Formula & Symmetry & Case & lab value & Theory & Remark & Highest zone-center phonon frequency [cm-1] \\
\hline
TiWO5 & No. 107 & - & - & PET-OMAD-S (machine-learned potential) & without LO-TO splitting & 1010 \\
rock-salt ScN & Fm-3m & - & ScN (Fm-3m): highest zone-centre phonon 340.7 cm⁻¹ (film, spectroscopic ellipsometry) & PBE & without LO-TO splitting & 282 \\
Sr2ZrSnO6 & No. 87 & - & - & rigid-ion Morse (force field) & without LO-TO splitting & 903 \\
Sn5Si3 & P-43m & - & - & PET-OMat-S (machine-learned potential) & without LO-TO splitting & 317 \\
K2SnI6 & P4/mnc & - & - & MACE-MPA-0 (machine-learned potential) & without LO-TO splitting & 146 \\
AgCuAl6 & P4/mmm & - & - & PET-OMAD-S (machine-learned potential) & without LO-TO splitting & 319 \\
α-SnS & No. 62 & +2.4% biaxial strain in the (100) plane & - & LDA & without LO-TO splitting & 283 \\
ZrSiO4 & No. 216 & -0.5% biaxial strain in the (110) plane & unstrained ZrSiO4 (zircon, tetragonal, I41/amd): highest zone-centre phonon 1008 cm⁻¹ (Raman spectroscopy) & LDA & without LO-TO splitting & 1067 \\
CaHg5 & No. 191 & - & - & PET-OMAD-S (machine-learned potential) & without LO-TO splitting & 157 \\
CdZnO2 & R3m & - & - & PBE & without LO-TO splitting & 513 \\
IrSn2 & Fm-3m & at 1 GPa & - & PW91 & without LO-TO splitting & 146 \\
WMoS2Se2 & No. 187 & +3% biaxial strain in the (0001) plane & - & PBE+D3(BJ) & without LO-TO splitting & 439 \\